Simulation summary

PBEsol predicts that the (11-20) surface of InGaAlAs3 in P3m1 (6.2 Å film) has a calculated minimum direct band gap of 0.566 eV.

MACE-MPA-0 (machine-learned potential) gives RuB2 in Pmmn a V/N of 8.9 Å3/atom. When it is measured, the volume is 8.97 Å³/atom (diffraction).